DFT results

ErAgTe2 (space group P-421m)
functional: r2SCAN+rVV10
remark: 4f levels left out
theoretical band-gap energy: 1.05 eV

GeSeS (space group P21/c)
functional: DFT-HSE06
theoretical band-gap energy: 2.86 eV

Ru5PtGa6 (space group Immm)
functional: RPBE
remark: on (100)
EDL capacitance calculated with the RPBE functional: 16.7 μF/cm²
zero-charge potential calculated with the RPBE functional: -0.15 V

Zn2Sn2As3P (space group C2), neutral vacancy on the Zn sublattice, Zn-rich
functional: r2SCAN+rVV10
formation energy E_f: 2.44 eV

perovskite CaTcO3
functional: DFT-r2SCAN
atomic volume: 11.6 Å^3/atom
measured: volume = 11.56 Å³/atom (293 K, diffraction)

CuNb2O6 (space group Pbcn)
functional: a search for hops corrected in HSE06 (with a learned potential, which alone relaxed some or all structures)
remark: here with no correction for the supercell's size
HSE06 migration energy for vacancy-mediated O diffusion along the most favorable pathway: 1.30 eV

FeAl3Si2 (space group Pbcn), temperature: 1600
functional: PET-MAD, by classical dynamics
mean αL (300–1600 K) from uMLIP molecular dynamics: 14.4 ×10⁻⁶ K⁻¹

La2Rh4In3 (space group Cmce), (130) surface
functional: DFT-r2SCAN
work function: 3.53 eV

PtGe64 (space group R-3m), interstitial Mn
functional: the study of a defect (r2SCAN, against HSE06's band edges)
E_form (mid-gap Fermi level, growth conditions favoring the defect): 2.09 eV
energy to form the interstitial from its elemental reservoir at a mid-gap Fermi level: 1.59 eV

Y12Ni6Cd (space group Im-3), (110) surface
functional: DFT-r2SCAN
Ead (intact CH4, r2SCAN): -0.19 eV

V5Ge3 (space group I4/mcm), (321) surface
functional: r2SCAN+rVV10
surface energy γ: 2.30 J m-2

CaGa2O4 (space group P21/c), (100) surface
functional: DFT-r2SCAN
E_vac − E_VBM: 6.05 eV

Ba7ZnTa32O88 (space group P312)
functional: DFT-r2SCAN
atomic volume: 13.3 Å^3/atom

wurtzite-derived Mg2SbN3, (010) surface
functional: DFT-r2SCAN
surface energy γ: 1.53 J m-2

AgAlSnTe4 (space group I-4)
functional: DFT-HSE06
theoretical direct band gap: 1.61 eV
theoretical SOC-corrected band gap: 0.95 eV

NiIrSi (space group Pnma)
functional: DFT-r2SCAN
E_form: -0.55 eV atom⁻¹

dysprosium orthotantalate (space group P2/c)
functional: DFT-r2SCAN
atomic volume: 12.2 Å^3/atom
measured: volume = 12.36 Å³/atom (diffraction)

Cd3In2Se6 (space group R3)
functional: r2SCAN+rVV10
density: 5.45 g/cm3
energy relative to the most stable decomposition products: 21 meV per atom
cohesive energy (E_coh): 3.00 eV atom⁻¹

Y3Cu11 (space group Immm), (001) surface
functional: DFT-r2SCAN
work function: 3.39 eV

GdNiGa2 (space group Cmmm), (131) surface
functional: DFT-r2SCAN
remark: on (131), with the saddle 0.06 eV below the gas
r²SCAN barrier height Eb for dissociative chemisorption of gaseous NH3: 0.00 eV

Fe5Si3O12 (space group Cc)
functional: DFT-r2SCAN
atomic volume: 10.0 Å^3/atom
measured: Fe5Si3O12 (Ia-3d): volume = 10.06 Å³/atom (diffraction)

pyrochlore calcium pyroniobate
functional: DFT-r2SCAN
atomic volume: 12.9 Å^3/atom
measured: volume = 12.56 Å³/atom (diffraction)

Ba(N3)2 (space group P21/m)
functional: DFT-HSE06
theoretical band-gap energy: 5.09 eV

FeIr4 (space group I4/m), (121) surface
functional: r2SCAN+rVV10
work function: 5.40 eV